{"compound": "WMoO6", "space_group": "Amm2", "method": "vdW-DF-C09", "volume [Å³ per atom]": 12.1}
{"compound": "Hf₆CN₅", "space_group": "P3̄m1", "method": "LDA", "density of states within about 0.4 eV of the Fermi level [states/eV per atom]": 0.275}
{"compound": "MoSeTe", "space_group": "R3m", "system": "shear strain of +2.25% between the [11̄00] and [112̄0] directions", "method": "PBE+D3(BJ)", "lowest optical phonon at the zone centre (negative if imaginary) [cm⁻¹]": 138.6}
{"compound": "YNiSnSb", "space_group": "I-42d", "method": "PBE", "energy of formation [eV per atom]": -0.43}
{"compound": "RuCoRh", "space_group": "P3m1", "method": "MACE-MPA-0 (machine-learned potential)", "energy of formation [eV per atom]": 0.13}
{"compound": "IrCo₂Ni", "space_group": "P6̄m2", "method": "PET-OMat-S (machine-learned potential)", "bulk modulus [GPa]": 203}
{"compound": "Mo4S6SeTe", "space_group": "Pm", "method": "PBE+D3(BJ)", "volume [Å³ per atom]": 18.4}
{"compound": "C15 ZrW₂", "method": "MACE-MPA-0 (machine-learned potential)", "remark": "without LO-TO splitting", "top optical phonon [cm⁻¹]": 188}
{"compound": "CdHg₂Te₃", "space_group": "C2", "method": "HSE06@PBE", "calculated smallest direct gap [eV]": 1.032}
{"compound": "WTiO₄", "space_group": "Cmmm", "system": "uniaxial strain ∥ [100]: +3.6%, transverse dimensions constant", "method": "CHGNet 0.3.0 (machine-learned potential)", "remark": "doubtful: it relaxed to a cell whose proportions differ from the given one's by over 8%", "energy relative to the unstrained cell [meV/atom]": 7.154, "uniaxial stress, positive in tension [GPa]": 7.200}
{"compound": "Na₂NiO₂", "space_group": "I4/mmm", "method": "PBEsol", "remark": "not the ground state", "density [g/cm³]": 3.264, "mean distance to the nearest neighbour [Å]": 1.960, "lattice constant a [Å]": 3.412, "lattice constant c [Å]": 11.95, "mean distance from the Na site to its 5 nearest neighbours [Å]": 2.410}
{"compound": "L11 NiCu", "space_group": "R-3m", "system": "at 3 GPa", "method": "PBE", "remark": "doubtful", "density of states within about 0.2 eV of the Fermi level [states/eV per atom]": 0.863, "spin polarisation near the Fermi level [%]": -20.84}
{"compound": "KCu₃VS₄", "space_group": "P4̄3m", "method": "MACE-MPA-0 (machine-learned potential)", "volume [Å³ per atom]": 21.3}
{"compound": "ZrNCl", "system": "sheet, -1.5% uniaxial strain in its plane, at right angles to a shortest lattice vector", "method": "SevenNet-0 (machine-learned potential)", "remark": "without LO-TO splitting", "top optical phonon [cm⁻¹]": 526}
{"compound": "SnSiO4", "space_group": "C2221", "method": "PBEsol", "energy of formation [eV per atom]": -2.11}
{"compound": "molybdic oxide", "space_group": "Cmcm", "system": "+3% (010) biaxial strain", "lab value": "unstrained MoO3 (Pnma): volume = 12.68 Å³/atom (293 K, diffraction)", "method": "rev-vdW-DF2", "volume [Å³ per atom]": 13.0}
{"compound": "Y₂CoSb₂", "space_group": "P6₃/mmc", "method": "PBE", "calculated gap between filled and empty bands at the mesh's k-points, which can be wider than the band gap (0 if under 0.1 eV) [eV]": 0.00}
{"compound": "4H-carborundum", "space_group": "P6₃mc", "system": "-0.8% (0001) biaxial strain", "method": "SevenNet-0 (machine-learned potential)", "energy relative to the unstrained cell [meV/atom]": 2.073, "mean in-plane stress, positive in tension [GPa]": -4.026}
{"compound": "LiBSe₂", "space_group": "P3m1", "system": "(0001) biaxial strain, ε∥ = +3%, ε⊥ = 0", "method": "revPBE+D3(BJ)", "energy relative to the unstrained cell [meV/atom]": 14.75, "mean in-plane stress, positive in tension [GPa]": 4.196}
{"compound": "SiCO4", "space_group": "P21", "system": "+2.4% biaxial strain in the (001) plane", "method": "PBEsol", "calculated band gap [eV]": 5.91}
{"compound": "cadmium(II) sulfide", "space_group": "P6̄m2", "method": "LDA", "remark": "doubtful", "density of states within about 0.2 eV of the Fermi level [states/eV per atom]": 0.204}
{"compound": "Mn₃AuZn₂", "space_group": "P3̄m1", "method": "LAK", "calculated band gap [eV]": 0.00}
{"compound": "ZrRu3C", "space_group": "Pm-3m", "system": "at 6 GPa", "method": "PBEsol", "volume [Å³ per atom]": 13.0}
{"compound": "hexagonal close-packed lanthanum metal", "method": "LDA", "remark": "without LO-TO splitting", "top optical phonon [cm⁻¹]": 82}